DFT results

1. IrAlMgNaO6 (#5): HSE06 bulk modulus in HSE06 64 GPa, shear modulus in HSE06 35 GPa, Young's modulus in HSE06 89 GPa
2. CaSc2O4 (calcium scandate) (#63): HSE06 bulk modulus in HSE06 160 GPa, shear modulus in HSE06 89 GPa, Young's modulus in HSE06 225 GPa
3. KSiB3 (#166): HSE06 bulk modulus in HSE06 103 GPa, shear modulus in HSE06 89 GPa, Young's modulus in HSE06 207 GPa
4. K2VO9S2 (#9): HSE06 bulk modulus in HSE06 28 GPa, shear modulus in HSE06 16 GPa, Young's modulus in HSE06 40 GPa
5. PrH3 (praseodymium trihydride) (#12): HSE06 bulk modulus in HSE06 80 GPa, shear modulus in HSE06 54 GPa, Young's modulus in HSE06 133 GPa
6. CdTe (Pbam): HSE06+D3 bulk modulus in HSE06 28 GPa, shear modulus in HSE06 13 GPa, Young's modulus in HSE06 33 GPa, mean sound speed 1.63 km/s, shear modulus of the softest plane and direction 8.9 GPa; vs experiment: CdTe (F-43m): bulk modulus 42.1 GPa, shear modulus 14.2 GPa; CdTe (zincblende, F-43m): Young's modulus 37 GPa
7. Ra4NaB3N6 (#229): HSE06 bulk modulus in HSE06 62 GPa, shear modulus in HSE06 28 GPa, Young's modulus in HSE06 74 GPa
8. MgLu2CeN4 (#65): HSE06 bulk modulus in HSE06 166 GPa, shear modulus in HSE06 107 GPa, Young's modulus in HSE06 265 GPa
9. AlBO3 (aluminum orthoborate) (#15): HSE06 bulk modulus in HSE06 267 GPa, shear modulus in HSE06 190 GPa, Young's modulus in HSE06 460 GPa; vs experiment: AlBO3 (R-3c): bulk modulus 207.2 GPa (synchrotron powder XRD in a diamond anvil cell at room temperature)
10. Zn2V2O7 (zinc pyrovanadate) (#2): HSE06 bulk modulus in HSE06 81 GPa, shear modulus in HSE06 31 GPa, Young's modulus in HSE06 82 GPa; vs experiment: Zn2V2O7 (C2/c): bulk modulus 58 GPa (powder, synchrotron XRD under pressure)
11. rhombohedral bismuth ferrite: HSE06 bulk modulus in HSE06 96 GPa, shear modulus in HSE06 35 GPa, Young's modulus in HSE06 95 GPa; vs experiment: bulk modulus 100 GPa (powder, synchrotron XRD in a diamond anvil cell at room temperature)
12. Al2Ge2O7 (P-1): HSE06 bulk modulus in HSE06 238 GPa, shear modulus in HSE06 138 GPa, Young's modulus in HSE06 347 GPa
13. BaTi(BO3)2 (barium titanium borate) (#163): HSE06 bulk modulus in HSE06 107 GPa, shear modulus in HSE06 40 GPa, Young's modulus in HSE06 107 GPa